DFT results

Crystal, Symmetry, Case, Theory, Remark, Result, lab value
Ni3O4, Cmmm, -, RPA@r2SCAN, not the ground state; doubtful, formation energy -0.80 eV per atom, -
CrB-type ZrSi, -, +3% equibiaxial strain in (010), GGA-PBEsol, -, "density of states within about 0.2 eV of the Fermi level 0.326 states/eV per atom; energy relative to the unstrained cell 30.79 meV/atom; mean in-plane stress, positive in tension 8.912 GPa", -
tetragonal CsRbCaCl₄, I4mm, +2.4% equibiaxial strain in (001), GGA-PBEsol, -, computed band gap 4.89 eV, -
TiNiAs, P63/mmc, on the lattice of HfNiAs, AM05, -, magnetic moment 0.00 μB per atom, -
triclinic Cu₃Nb₂O₈, P1̄, -, HSE, not the ground state, magnetic moment 0.23 μB per atom, -
InGa2Al2P5, I-4m2, -, GGA-PBEsol, doubtful, mean electronic relative permittivity 9.764; mean lattice thermal conductivity at 300 K 28.88 W/(m K); lattice thermal conductivity across the c axis at 300 K 34.51 W/(m K); mean lattice thermal conductivity at 300 K with a single isotope of each element 29.47 W/(m K); long-wavelength refractive index (mean over directions) 3.125, -
chalcopyrite CuGaSe₂, -, "under biaxial strain of +2.25% in the (110) plane, other dimensions fixed", r²SCAN, -, computed smallest direct gap 0.382 eV, "unstrained CuGaSe2 (chalcopyrite, I-42d): band gap = 1.7 eV"
trigonal InGaNAs, P3m1, -, MACE-MPA-0 (machine-learned potential), -, lowest optical phonon at the zone centre (negative if imaginary) 34.60 cm⁻¹, -
LiInS2, P-4m2, -, HSE, -, computed band gap 2.99 eV, "LiInS2 (Pna21): band gap = 3.56 eV (295 K, optical transmittance)"
orthorhombic PrIrPt, Imma, -, MVS, -, computed band gap 0.00 eV, -
tetragonal ScGaAl₂N₄, P4̄2m, -, LDA, -, computed smallest direct gap 3.422 eV, -
Ti4AgAl5, P4/mmm, -, HSE03, -, volume 16.1 Å³ per atom, -
trigonal MgZnSe₂, P3m1, -, GGA-PBEsol, -, static dielectric constant 8.8, -
monoclinic Ga₄SeS₃Te₂, Cm, -, GGA-PBEsol, -, volume 25.9 Å³ per atom, -
Ga2AlAs2Sb5, R3m, -, SCAN+rVV10, -, density of states within about 0.2 eV of the Fermi level 0.139 states/eV per atom, -
tetragonal CaZn₃Te₄, P4̄m2, -, evGW@r2SCAN, -, computed band gap 2.68 eV, -